Computed values

According to r2SCAN, Ni3Ag2PtCu9 (Cm) (remark: doubtful) has an atomic volume of 12 Å^3/atom.

According to MACE-MPA-0 (machine-learned potential), Cu₂HgSe₄Sn (Fmm2, No. 42) has an atomic volume of 26 Å^3/atom. Experimentally, Cu2HgSe4Sn (I-42m) has a volume of 24.25 Å³/atom (diffraction).

At the PBEsol level, Cr₄GaMg (P4/nmm, No. 129) (remark: not the ground state; doubtful) shows an atomic volume of 13 Å^3/atom.

According to r2SCAN, Au₂HgS₂Se₂Si (Fmm2, No. 42) has an atomic volume of 24 Å^3/atom.